Computed values

1. monoclinic ordered In0.25Ga0.375Al0.375N (space group Pm), Pm ordering, 43% unlike pairs: DFT (PBEsol) ΔE relative to the Pm ordered structure (60% unlike pairs) 2.795 meV atom⁻¹
2. Mn2NiAuSb2 (space group R3m): PET-OMat-S (machine-learned potential) formation enthalpy -0.09 eV atom⁻¹
3. trigonal TaWSi2C4 (space group P3m1): DFT (PBE) electronic density of states near the Fermi level (within about 0.2 eV) 0.407 states/eV per atom
4. hexagonal ordered W0.5Mo0.5S2 (space group P-6m2), uniaxial [1-100] strain of +2%: PBE+D3(BJ) calculated smallest direct gap 1.454 eV [expt.: unstrained W0.5Mo0.5S2 (alloy, P63/mmc): smallest direct gap 1.86 eV (300 K, A exciton transition energy, exciton binding not added)]
5. Co3PdTe4 (space group P2/m), -2.4% biaxial strain in the (100) plane: DFT (PBE) (remark: doubtful) lattice constant a 5.553 Å, b-axis lattice constant 3.874 Å, c 6.810 Å, calculated density 8.997 g/cc, average nearest-neighbor distance ⟨d_NN⟩ 2.590 Å, shortest Pd nearest-neighbour distance 2.714 Å
6. cubic SiC7 (space group P-43m), (001)-plane biaxial strain: +2.4%, cell clamped out of plane: DFT (PBE) (remark: doubtful) strain-induced change in total energy 20.14 meV atom⁻¹
7. hexagonal RuCoNi2 (space group P-6m2): DFT (PBEsol) lattice constant a 2.547 Å, c 8.067 Å, calculated density 10.16 g/cc, average nearest-neighbor distance ⟨d_NN⟩ 2.472 Å
8. tetragonal ordered Sn0.25Si0.75O2 (space group P-4): optB86b-vdW (remark: doubtful) harmonic mean of the directional hole effective masses 4.746 mₑ
9. brookite (TiO2), uniaxial [010] strain of +3%: DFT (PBE) lattice constant a 5.117 Å, b-axis lattice constant 9.542 Å, c 5.454 Å, calculated density 3.984 g/cc, average nearest-neighbor distance ⟨d_NN⟩ 1.893 Å, shortest O nearest-neighbour distance 1.873 Å [expt.: TiO2 (oP24, Pbca): a = 9.19 Å (on the paper's own axes); unstrained TiO2 (brookite, Pbca): density 4.12 g/cm³ (X-ray)]
10. Bi2S3 (space group R-3m): PET-OMAD-S+D3(BJ) (machine-learned potential) average volume per atom 24.1 Å³/atom [expt.: Bi2S3 (Pnma): volume 25.11 Å³/atom (diffraction)]
11. tetragonal Sn5MgO6 (space group P4mm): r²SCAN+D3(BJ) harmonic mean of the directional hole effective masses 1.347 mₑ
12. α-Zr (space group P63/mmc): MEAM (force field) elastic-constant Debye temperature T_D 284.9 K [expt.: Debye temperature 291 K (low-temperature value)]
13. Co4NiSi10 (space group Immm): GFN1-xTB (tight binding) average volume per atom 13.8 Å³/atom
14. trigonal ordered ZnS0.5Se0.5 (space group P3m1), -4.5% biaxial strain parallel to (0001): DFT (PBEsol) conduction-band effective mass 0.13 mₑ
15. monoclinic ordered ScIn0.5Ga0.5S3 (space group Cm): DFT-LDA calculated bandgap 1.30 eV
16. Suzuki phase Na6MnCl8: DFT (PBE) average volume per atom 24.1 Å³/atom [expt.: volume 23.59 Å³/atom (diffraction)]